Relaxed structures from a DFT study of interstitial C in ZrSiO4 (I41/amd)

They can include metastable forms and reference structures, such as a clean host or a free molecule. Learned potentials proposed many of the starting structures, and made any amorphous part.

A periodic cell (CO168Si42Zr42, charge +2), relaxed in r2SCAN with forces of up to 0.12 eV/Å left:
253
Lattice="-13.2452 0 5.988 -6.6226 -13.2452 0 3.3113 3.3113 14.9701" pbc="T T T"
O -4.548 -8.292 0.328
Si -3.298 -4.963 0.747
O -0.211 0.093 0.888
O -6.694 -10.473 1.16
O -9.794 -12.782 1.828
O -3.313 -6.18 1.822
O -3.283 -3.733 1.821
C -0.625 0.202 2.055
Si -6.616 -4.955 2.243
Zr -3.397 -1.64 2.237
Si -6.792 -11.292 2.524
O -1.028 -0.966 2.641
O -7.845 -8.298 2.704
O -5.422 -8.292 2.67
O -5.397 -1.64 2.662
O -12.043 -11.601 3.311
O -7.836 -4.949 3.312
O -5.391 -4.936 3.309
O -5.464 -11.476 3.39
O -7.944 -11.087 3.597
Zr -9.924 -4.962 3.727
Zr -3.312 -4.968 3.742
Si -6.63 -1.644 3.733
Zr -10.002 -11.526 3.814
Si -6.618 -8.236 3.773
O -9.897 -2.875 4.137
O -3.199 -2.814 4.112
O -3.303 -0.405 4.146
O -10.038 -9.462 4.195
O -3.329 -7.051 4.162
O -9.937 -7.037 4.174
O -13.256 -9.536 4.811
O -13.258 -7.118 4.803
O -6.626 -6.996 4.81
O -6.608 -2.86 4.8
O -6.62 -0.428 4.802
O -6.543 -9.405 4.908
O 0.142 -0.336 4.862
Zr -13.294 -11.604 5.25
Zr -13.248 -5.099 5.189
Zr -6.626 -4.937 5.24
Si -9.862 -1.654 5.197
Si -3.267 -1.621 5.23
Si -9.959 -8.245 5.261
Zr -6.642 -11.486 5.384
O -4.522 -4.921 5.648
O -2.091 -4.944 5.648
O -17.846 -11.639 5.674
O -15.389 -11.6 5.67
O -11.196 -11.583 5.687
O -8.754 -11.628 5.748
O -11.174 -4.954 5.664
O -8.722 -4.95 5.657
O -11.103 -1.682 6.25
O -15.352 -8.293 6.314
O -8.724 -8.269 6.315
O -11.172 -8.248 6.337
O -4.526 -8.243 6.33
O -4.503 -1.66 6.28
O -8.676 -1.641 6.302
O -2.061 -1.593 6.311
Zr -13.116 -1.949 6.472
Si -16.615 -11.599 6.739
Zr -13.257 -8.326 6.747
Si -9.941 -4.962 6.728
Si -3.307 -4.944 6.729
Zr -6.581 -1.651 6.73
Si -9.989 -11.594 6.783
Zr -6.622 -8.221 6.767
O -13.243 -6.238 7.147
O -13.278 -10.39 7.168
O -6.647 -10.337 7.218
O -6.62 -6.151 7.161
O -13.295 -3.816 7.168
O -6.62 -3.724 7.161
O -6.641 0.427 7.165
O -0.014 0.464 7.208
O -16.604 -10.378 7.812
O -9.978 -10.364 7.837
O -9.935 -6.176 7.808
O -3.311 -6.166 7.796
O -9.939 -3.735 7.794
O -3.3 -3.726 7.801
O -10.001 0.428 7.815
O -3.379 0.436 7.851
Si -13.271 -11.605 8.245
Zr -16.563 -8.279 8.232
Zr -9.942 -8.274 8.247
Zr -3.313 -8.266 8.218
Si -13.25 -5.047 8.239
Si -6.618 -4.939 8.24
Zr -9.875 -1.66 8.229
Zr -3.299 -1.647 8.246
Si -6.645 -11.569 8.282
O -11.996 -1.696 8.592
O -5.389 -1.656 8.65
O -14.478 -8.287 8.662
O -12.039 -8.289 8.665
O -7.85 -8.257 8.67
O -5.408 -8.26 8.668
O -7.823 -1.649 8.66
O -1.209 -1.647 8.665
O -14.499 -11.602 9.304
O -12.055 -11.587 9.319
O -14.469 -5.01 9.299
O -12.028 -4.977 9.294
O -7.841 -4.948 9.306
O -5.399 -4.95 9.308
O -1.242 1.663 9.34
O 1.209 1.672 9.322
Zr -16.575 -11.576 9.744
Si -13.257 -8.281 9.736
Si -6.629 -8.272 9.741
Zr -9.925 -4.966 9.725
Zr -3.309 -4.959 9.721
Si -6.6 -1.654 9.733
Si 0.008 -1.652 9.742
Zr -9.954 -11.584 9.754
Si -13.05 -1.531 9.786
O -3.311 -7.054 10.13
O -9.919 -2.868 10.141
O -16.567 -9.488 10.157
O -9.938 -9.492 10.166
O -9.941 -7.053 10.16
O -3.304 -2.873 10.155
O -9.964 -0.435 10.152
O -3.302 -0.434 10.171
O -13.333 -2.808 10.7
O -13.259 -9.495 10.809
O -6.63 -9.493 10.816
O -6.629 -7.054 10.815
O -13.25 -7.05 10.798
O -6.61 -2.873 10.803
O -6.61 -0.435 10.8
O 0.004 -0.436 10.816
Zr -13.252 -11.589 11.227
Si -16.564 -8.266 11.229
Si -9.938 -8.272 11.234
Si -3.316 -8.278 11.187
Zr -13.248 -4.962 11.21
Zr -6.618 -4.965 11.234
Si -9.927 -1.657 11.226
Si -3.304 -1.659 11.233
Zr -0.004 1.655 11.243
O -15.344 -11.595 11.643
O -8.716 -4.971 11.644
O -2.092 -4.97 11.649
O -11.159 -4.947 11.637
O -17.781 -11.562 11.67
O -4.529 -4.972 11.655
O -4.531 1.658 11.655
O -2.087 1.665 11.671
O -15.337 -8.268 12.291
O -11.157 -8.27 12.304
O -8.72 -8.278 12.311
O -4.529 -8.271 12.274
O -11.159 -1.685 12.287
O -4.522 -1.662 12.306
O -2.087 -1.666 12.309
O -8.71 -1.649 12.295
Si -16.553 -11.586 12.724
Zr -13.25 -8.271 12.721
Zr -6.638 -8.281 12.724
Si -9.938 -4.966 12.712
Si -3.309 -4.964 12.722
Zr -6.614 -1.659 12.72
Zr 0 -1.666 12.725
Si -3.312 1.659 12.727
Zr -13.237 -1.623 12.757
O -13.24 -10.366 13.136
O -13.249 -6.163 13.127
O -13.249 -3.724 13.111
O -6.614 0.435 13.133
O -6.56 -10.379 13.174
O -6.621 -6.194 13.16
O -6.614 -3.753 13.15
O 0.017 0.426 13.162
O -16.549 -10.367 13.792
O -9.939 -10.37 13.803
O -9.938 -6.186 13.786
O -3.307 -6.19 13.801
O -3.309 -3.758 13.812
O -9.931 -3.75 13.785
O -9.941 0.431 13.787
O -3.305 0.439 13.799
Zr -3.328 -8.259 14.116
Zr -9.94 -8.275 14.223
Si -6.62 -4.969 14.227
Si -13.249 -4.943 14.2
Zr -9.924 -1.669 14.216
Zr -3.305 -1.656 14.217
Si 0.046 1.639 14.239
Si -6.619 1.656 14.199
O -14.467 -8.265 14.631
O -12.028 -8.272 14.639
O -5.39 -8.265 14.631
O -12.026 -1.651 14.645
O -7.835 -1.667 14.636
O -5.392 -1.658 14.64
O -7.838 -8.299 14.664
O -1.21 -1.647 14.651
O -12.031 -4.95 15.274
O -7.842 -4.963 15.296
O -5.399 -4.976 15.305
O -14.465 -4.946 15.278
O 1.263 1.563 15.331
O -7.836 1.652 15.263
O -5.4 1.654 15.277
O -1.189 1.687 15.307
Si -13.251 -8.272 15.705
Si -6.608 -8.25 15.716
Zr -9.942 -4.974 15.7
Zr -3.322 -4.953 15.731
Si -6.616 -1.662 15.707
Zr -9.934 1.641 15.674
Zr -3.325 1.655 15.69
O -16.556 -9.508 16.127
O -9.942 -9.508 16.145
O -9.946 -7.066 16.136
O -9.936 -2.896 16.119
O -9.927 -0.458 16.13
O -3.297 -0.431 16.134
O -3.309 -2.876 16.151
O -13.253 -9.495 16.773
O -13.251 -7.057 16.783
O -6.639 -7.045 16.801
O -13.245 -2.876 16.795
O -6.605 -2.879 16.784
O -6.62 -0.442 16.777
Si -9.953 -8.283 17.209
Zr -13.253 -4.966 17.204
Zr -6.64 -4.956 17.226
Si -9.929 -1.683 17.194
Zr -6.611 1.652 17.174
O -11.169 -5.001 17.63
O -8.728 -4.981 17.627
O -11.15 1.605 17.588
O -8.688 1.609 17.558
O -4.518 1.656 17.616
O -15.347 -8.263 18.259
O -11.17 -8.281 18.286
O -11.145 -1.707 18.276
O -8.709 -1.719 18.268
Si -9.909 1.614 18.601
Zr -13.253 -8.279 18.694
Si -9.947 -5.022 18.692
O -13.27 -6.203 19.143
O -13.251 -3.757 19.139
O -6.595 2.877 19.106
O -9.883 0.346 19.655
O -9.883 2.814 19.665
Si -13.26 -4.979 20.209
O -12.009 -1.67 20.631

A periodic cell (CO168Si42Zr42, charge +4), relaxed in r2SCAN with forces of up to 0.15 eV/Å left:
253
Lattice="-13.2452 0 5.988 -6.6226 -13.2452 0 3.3113 3.3113 14.9701" pbc="T T T"
O -4.53 -8.32 0.323
Si -3.295 -4.959 0.741
O -6.654 -10.371 1.126
O -9.916 -12.816 1.838
O -3.301 -6.184 1.812
O -3.283 -3.739 1.817
Si -6.768 -11.451 2.244
Si -6.613 -4.947 2.253
Zr -3.345 -1.66 2.253
O -1.11 -1.626 2.589
O -7.831 -8.302 2.665
O -5.396 -8.304 2.653
O -5.4 -1.648 2.687
O -12.057 -11.6 3.329
O -7.828 -4.97 3.328
O -5.389 -4.961 3.319
O -7.848 -11.565 3.363
Zr -10.014 -11.583 3.748
Si -6.611 -8.297 3.736
Zr -9.924 -4.981 3.736
Zr -3.3 -4.951 3.74
Si -6.631 -1.657 3.749
O -3.259 -2.854 4.146
O -9.94 -9.517 4.166
O -9.929 -7.074 4.166
O -3.315 -7.044 4.15
O -9.933 -2.886 4.182
O -3.258 -0.43 4.166
O -6.553 -9.578 4.749
O -13.266 -9.531 4.823
O -13.25 -7.1 4.815
O -6.619 -7.094 4.821
O -6.617 -2.877 4.822
O -6.621 -0.444 4.831
O -0.098 -0.358 4.864
Si -9.931 -8.295 5.238
Zr -13.237 -5.044 5.2
Zr -6.613 -4.976 5.234
Si -3.265 -1.651 5.241
Zr -13.279 -11.609 5.265
Si -9.974 -1.68 5.261
Zr -6.715 -11.563 5.408
O -17.868 -11.487 5.612
O -2.077 -4.942 5.647
O -11.19 -11.609 5.667
O -8.758 -11.575 5.687
O -11.157 -4.998 5.667
O -8.708 -4.989 5.665
O -4.518 -4.948 5.652
O -15.402 -11.719 5.764
O -15.349 -8.322 6.329
O -11.152 -8.299 6.311
O -8.702 -8.318 6.299
O -4.545 -8.261 6.308
O -4.493 -1.656 6.298
O -2.043 -1.672 6.307
O -8.735 -1.634 6.341
O -11.189 -1.779 6.361
Zr -13.33 -1.819 6.591
Si -16.686 -11.519 6.682
Zr -13.242 -8.304 6.739
Si -9.93 -5.033 6.724
Si -3.296 -4.951 6.725
Zr -6.552 -1.671 6.714
Si -9.983 -11.601 6.756
Zr -6.625 -8.245 6.758
O -13.254 -6.207 7.147
O -13.266 -10.397 7.17
O -6.648 -10.365 7.192
O -6.622 -6.177 7.157
O -13.185 -3.757 7.181
O -6.627 -3.743 7.157
O -6.61 0.411 7.178
O -0.006 0.454 7.207
O -19.514 -12.872 7.364
O -10.511 0.313 7.69
O -9.968 -10.386 7.822
O -9.925 -6.227 7.813
O -3.304 -6.175 7.788
O -9.929 -3.806 7.814
O -3.298 -3.736 7.802
O -3.323 0.422 7.813
O -16.601 -10.478 7.892
Si -13.224 -11.612 8.242
Zr -9.939 -8.309 8.239
Zr -3.319 -8.262 8.219
Zr -16.553 -8.243 8.218
Si -13.227 -5.009 8.234
Si -6.619 -4.96 8.236
Zr -9.749 -1.84 8.233
Zr -3.269 -1.66 8.246
C -11.784 0.187 8.234
Si -6.628 -11.576 8.288
O -5.364 -1.66 8.649
O -14.479 -8.304 8.664
O -12.038 -8.296 8.655
O -7.851 -8.273 8.655
O -5.418 -8.265 8.653
O -7.782 -1.661 8.654
O -1.185 -1.657 8.662
O -11.903 -1.087 8.775
O -18.594 -11.952 9.106
O -14.477 -11.647 9.289
O -12.029 -11.59 9.328
O -14.446 -4.966 9.298
O -12.002 -5 9.295
O -7.845 -4.954 9.302
O -5.399 -4.962 9.301
O -1.231 1.663 9.334
O 1.219 1.669 9.332
Si -13.252 -8.295 9.734
Si -6.635 -8.273 9.731
Zr -3.3 -4.951 9.71
Si -6.554 -1.653 9.745
Si 0.029 -1.655 9.743
Zr -3.305 1.649 9.749
Zr -9.919 -5.032 9.758
Si -13.313 -1.547 9.788
Zr -16.411 -11.501 9.881
O -3.327 -7.041 10.121
O -9.95 -2.851 10.127
O -9.811 -0.399 10.106
O -16.57 -9.474 10.173
O -9.942 -9.511 10.162
O -9.942 -7.08 10.162
O -3.289 -2.866 10.153
O -3.294 -0.431 10.16
O -13.113 -2.829 10.707
O -13.266 -9.517 10.804
O -6.637 -9.49 10.807
O -13.246 -7.066 10.798
O -6.642 -7.054 10.805
O -6.601 -2.873 10.803
O -6.595 -0.428 10.802
O 0.026 -0.433 10.809
Si -9.949 -8.298 11.237
Si -3.336 -8.266 11.167
Si -16.565 -8.235 11.237
Zr -13.23 -4.984 11.21
Zr -6.607 -4.968 11.227
Si -3.293 -1.65 11.231
Si -9.902 -1.613 11.207
Zr -0.004 1.657 11.243
Zr -6.565 1.652 11.273
O -17.781 -11.591 11.617
O -11.141 -4.972 11.641
O -8.709 -4.973 11.648
O -2.078 -4.955 11.642
O -4.523 -4.935 11.636
O -15.332 -11.542 11.694
O -4.518 1.659 11.667
O -2.087 1.664 11.667
O 2.084 1.696 11.656
O -15.343 -8.261 12.296
O -11.165 -8.286 12.308
O -8.728 -8.281 12.308
O -4.545 -8.254 12.266
O -8.697 -1.652 12.287
O -11.144 -1.582 12.254
O -4.516 -1.649 12.301
O -2.077 -1.649 12.307
Si -16.589 -11.579 12.748
Zr -13.25 -8.28 12.732
Zr -6.668 -8.281 12.703
Si -9.927 -4.966 12.726
Si -3.303 -4.918 12.699
Zr -6.603 -1.663 12.737
Zr 0.01 -1.663 12.723
Si -3.298 1.67 12.74
Zr -13.209 -1.663 12.767
O -13.24 -6.179 13.13
O -6.62 -3.757 13.146
O -13.226 -3.743 13.111
O -13.232 -10.375 13.158
O -6.636 -10.361 13.154
O -6.595 -6.205 13.161
O -6.616 0.437 13.153
O -0.009 0.436 13.154
O -16.601 -10.358 13.796
O -9.932 -10.36 13.814
O -9.926 -6.184 13.801
O -3.327 -6.15 13.766
O -9.934 -3.735 13.781
O -3.295 -3.723 13.799
O -9.949 0.44 13.797
O -3.307 0.451 13.809
Zr -3.351 -8.188 14.05
Zr -9.946 -8.272 14.235
Si -13.236 -4.96 14.204
Si -6.618 -4.974 14.222
Zr -9.907 -1.656 14.221
Zr -3.299 -1.623 14.221
Si -6.627 1.653 14.234
Si -0.04 1.659 14.213
O -14.474 -8.286 14.64
O -12.032 -8.28 14.647
O -7.819 -8.279 14.643
O -12.006 -1.659 14.639
O -7.828 -1.656 14.644
O -5.389 -1.658 14.65
O -1.205 -1.653 14.647
O -5.334 -8.35 14.711
O -14.455 -4.954 15.275
O -12.02 -4.958 15.28
O -7.835 -4.974 15.298
O -5.393 -4.967 15.294
O -7.851 1.654 15.298
O -5.412 1.65 15.311
O -1.229 1.664 15.315
O 1.199 1.663 15.278
Si -13.255 -8.287 15.711
Si -6.615 -8.292 15.722
Zr -9.934 -4.967 15.715
Zr -3.318 -4.89 15.706
Si -6.61 -1.657 15.721
Zr -9.936 1.657 15.721
Zr -3.334 1.665 15.725
O -16.576 -9.495 16.116
O -9.917 -2.879 16.131
O -9.927 -0.433 16.148
O -9.952 -9.497 16.158
O -9.953 -7.064 16.155
O -3.296 -2.859 16.15
O -3.305 -0.42 16.152
O -13.253 -9.501 16.8
O -13.253 -7.07 16.788
O -6.608 -7.074 16.797
O -13.226 -2.876 16.798
O -6.607 -2.88 16.793
O -6.621 -0.442 16.8
Si -9.97 -8.28 17.227
Zr -13.235 -4.967 17.198
Zr -6.628 -4.965 17.214
Si -9.924 -1.664 17.206
Zr -6.629 1.64 17.222
O -11.153 -4.985 17.633
O -8.712 -4.994 17.645
O -8.717 1.671 17.647
O -4.541 1.666 17.658
O -15.367 -8.269 18.238
O -11.178 -8.292 18.325
O -11.139 -1.685 18.286
O -8.71 -1.675 18.29
Zr -13.262 -8.294 18.668
Si -9.939 -5.007 18.707
Si -9.943 1.681 18.696
O -13.227 -6.219 19.141
O -13.236 -3.762 19.143
O -6.697 2.874 19.184
O -9.978 0.42 19.745
O -9.935 2.873 19.825
Si -13.242 -4.989 20.201
O -11.999 -1.646 20.638

A periodic cell (CO168Si42Zr42), relaxed in r2SCAN with forces of up to 0.14 eV/Å left:
253
Lattice="-13.2452 0 5.988 -6.6226 -13.2452 0 3.3113 3.3113 14.9701" pbc="T T T"
O -4.546 -8.286 0.326
Si -3.317 -4.984 0.746
O -7.455 -12.986 0.928
O -6.637 -10.361 1.131
C 0.307 0.281 1.524
O -9.932 -12.813 1.788
O -3.316 -6.207 1.816
O -3.338 -3.778 1.835
Si -6.625 -4.96 2.247
Zr -3.3 -1.68 2.226
Si -6.499 -11.359 2.385
O -7.844 -8.279 2.67
O -5.414 -8.298 2.684
O -5.393 -1.657 2.668
O -1.204 -1.708 2.68
O -12.025 -11.592 3.319
O -7.846 -4.964 3.316
O -5.408 -4.967 3.319
O -7.79 -11.495 3.355
O -5.332 -11.274 3.478
Zr -9.922 -11.594 3.732
Zr -9.935 -4.976 3.742
Zr -3.316 -4.97 3.741
Si -6.612 -1.655 3.74
Si -6.635 -8.262 3.759
O -3.288 -0.434 4.149
O -9.936 -9.506 4.167
O -9.938 -7.069 4.164
O -3.322 -7.061 4.169
O -9.914 -2.887 4.157
O -3.309 -2.876 4.164
O -13.257 -9.513 4.813
O -13.251 -7.074 4.815
O -6.626 -7.036 4.816
O -6.614 -2.874 4.813
O -6.616 -0.435 4.812
O 0.047 -0.427 4.774
O -6.668 -9.456 4.864
Zr -13.255 -11.599 5.246
Si -9.941 -8.286 5.24
Zr -13.247 -4.986 5.236
Zr -6.626 -4.958 5.24
Si -9.925 -1.677 5.242
Si -3.303 -1.65 5.229
Zr -6.607 -11.571 5.293
O -17.857 -11.639 5.705
O -15.384 -11.614 5.668
O -11.156 -11.596 5.656
O -8.715 -11.599 5.665
O -11.152 -4.981 5.662
O -8.715 -4.976 5.662
O -4.536 -4.963 5.661
O -2.095 -4.973 5.663
O -15.349 -8.295 6.312
O -11.163 -8.294 6.309
O -8.727 -8.272 6.318
O -4.534 -8.287 6.312
O -11.126 -1.729 6.321
O -8.699 -1.653 6.306
O -4.525 -1.648 6.302
O -2.087 -1.641 6.307
Si -16.601 -11.61 6.749
Si -9.938 -11.594 6.731
Zr -13.254 -8.295 6.735
Zr -6.634 -8.268 6.743
Si -9.933 -4.98 6.736
Si -3.316 -4.966 6.731
Zr -13.245 -1.742 6.721
Zr -6.621 -1.659 6.736
O -13.25 -3.815 7.139
O -13.253 -10.383 7.158
O -6.622 -10.376 7.178
O -13.248 -6.228 7.168
O -6.627 -6.186 7.162
O -6.627 -3.747 7.162
O -6.627 0.43 7.16
O -0.001 0.428 7.167
O -16.569 -10.376 7.805
O -9.933 -10.375 7.805
O -9.942 -6.201 7.807
O -3.32 -6.185 7.801
O -9.909 -3.77 7.817
O -3.312 -3.745 7.802
O -9.976 0.431 7.841
O -3.314 0.435 7.807
Si -13.24 -11.598 8.233
Zr -16.558 -8.291 8.239
Zr -9.943 -8.284 8.233
Zr -3.316 -8.28 8.225
Si -13.247 -5.005 8.236
Si -6.628 -4.967 8.233
Zr -9.945 -1.68 8.237
Zr -3.311 -1.652 8.226
Si 0.005 1.644 8.245
O -14.47 -8.292 8.657
O -12.032 -8.297 8.661
O -7.849 -8.286 8.656
O -5.407 -8.285 8.659
O -11.978 -1.874 8.733
O -7.843 -1.655 8.657
O -5.402 -1.658 8.655
O -1.219 -1.665 8.654
O -14.454 -11.594 9.31
O -12.019 -11.595 9.302
O -14.469 -4.984 9.306
O -12.031 -4.987 9.312
O -7.845 -4.977 9.307
O -5.406 -4.967 9.301
O -1.217 1.646 9.311
O 1.228 1.645 9.309
Si -13.252 -8.292 9.732
Si -6.629 -8.287 9.728
Zr -9.938 -4.971 9.731
Zr -3.318 -4.958 9.717
Si -13.227 -1.7 9.742
Si -6.624 -1.658 9.727
Si 0.001 -1.668 9.726
Zr -3.307 1.655 9.727
Zr -16.518 -11.59 9.768
O -3.316 -7.051 10.132
O -3.314 -2.871 10.147
O -16.509 -9.495 10.164
O -9.943 -9.503 10.153
O -9.944 -7.064 10.154
O -9.889 -2.891 10.173
O -9.948 -0.441 10.165
O -3.309 -0.434 10.152
O -13.252 -9.51 10.806
O -6.63 -9.505 10.803
O -13.257 -7.072 10.804
O -6.635 -7.064 10.796
O -6.625 -2.876 10.801
O -6.62 -0.438 10.8
O 0.005 -0.448 10.795
O -13.284 -2.886 10.85
Si -16.555 -8.277 11.231
Si -9.951 -8.283 11.223
Si -3.313 -8.271 11.193
Zr -13.251 -4.978 11.233
Zr -6.636 -4.966 11.221
Si -9.928 -1.664 11.233
Si -3.313 -1.654 11.222
Zr -6.605 1.648 11.23
Zr 0.007 1.644 11.229
O -4.54 -4.952 11.64
O -2.098 -4.953 11.64
O -4.525 1.654 11.649
O 2.101 1.651 11.649
O -17.758 -11.619 11.703
O -15.318 -11.602 11.667
O -11.161 -4.97 11.655
O -8.722 -4.978 11.65
O -2.089 1.668 11.651
O -15.341 -8.269 12.31
O -11.167 -8.282 12.298
O -8.732 -8.284 12.297
O -4.54 -8.261 12.26
O -11.149 -1.674 12.305
O -4.531 -1.654 12.295
O -2.093 -1.661 12.294
O -8.71 -1.649 12.308
Zr -13.251 -8.287 12.727
Zr -6.661 -8.275 12.709
Si -9.94 -4.975 12.724
Si -3.319 -4.937 12.705
Zr -13.241 -1.667 12.725
Zr -6.623 -1.659 12.723
Zr -0.003 -1.671 12.719
Si -3.308 1.66 12.723
Si -9.908 1.64 12.75
O -13.248 -6.196 13.15
O -6.655 -6.173 13.121
O -6.627 -3.744 13.148
O -0.043 0.421 13.116
O -13.237 -10.376 13.152
O -6.596 -10.381 13.168
O -13.247 -3.756 13.162
O -6.609 0.43 13.15
O -16.535 -10.377 13.809
O -9.943 -10.368 13.796
O -9.943 -6.194 13.797
O -3.32 -6.165 13.767
O -9.932 -3.758 13.799
O -3.316 -3.735 13.794
O -9.904 0.422 13.821
O -3.312 0.437 13.79
Zr -3.372 -8.224 14.111
Zr -9.948 -8.282 14.225
Si -13.247 -4.979 14.225
Si -6.633 -4.97 14.213
Zr -9.931 -1.67 14.226
Zr -3.312 -1.642 14.216
Si -6.614 1.649 14.222
Si -0.019 1.617 14.215
O -7.87 -8.283 14.645
O -5.467 -8.146 14.552
O -12.024 -1.668 14.644
O -7.84 -1.668 14.648
O -5.399 -1.662 14.645
O -1.225 -1.664 14.642
O -14.47 -8.284 14.652
O -12.034 -8.285 14.651
O -14.468 -4.982 15.295
O -12.03 -4.983 15.299
O -7.845 -4.978 15.294
O -5.406 -4.974 15.281
O 1.171 1.469 15.291
O -7.832 1.648 15.292
O -5.398 1.65 15.298
O -1.244 1.653 15.282
Si -13.252 -8.287 15.724
Si -6.63 -8.267 15.695
Zr -9.939 -4.977 15.718
Zr -3.32 -4.936 15.711
Si -6.619 -1.666 15.717
Zr -9.922 1.641 15.723
Zr -3.311 1.658 15.722
O -16.552 -9.502 16.135
O -9.945 -9.5 16.149
O -9.944 -7.063 16.15
O -9.936 -2.889 16.143
O -3.312 -2.871 16.147
O -9.935 -0.452 16.148
O -3.313 -0.434 16.141
O -13.252 -9.504 16.8
O -13.247 -7.069 16.799
O -6.615 -7.066 16.79
O -13.248 -2.888 16.788
O -6.616 -2.887 16.788
O -6.622 -0.448 16.788
Si -9.937 -8.282 17.222
Zr -13.25 -4.979 17.217
Zr -6.63 -4.973 17.215
Si -9.935 -1.671 17.218
Zr -6.615 1.641 17.214
O -11.162 -4.979 17.644
O -8.719 -4.979 17.641
O -8.702 1.636 17.614
O -4.524 1.655 17.643
O -11.159 -8.286 18.298
O -15.351 -8.244 18.271
O -11.157 -1.674 18.287
O -8.712 -1.681 18.285
Zr -13.251 -8.3 18.715
Si -9.94 -4.981 18.712
Si -9.912 1.653 18.698
O -13.272 -6.211 19.149
O -13.255 -3.767 19.135
O -6.638 2.86 19.141
O -9.907 0.415 19.746
O -9.875 2.896 19.733
Si -13.258 -4.983 20.212
O -12.033 -1.674 20.628
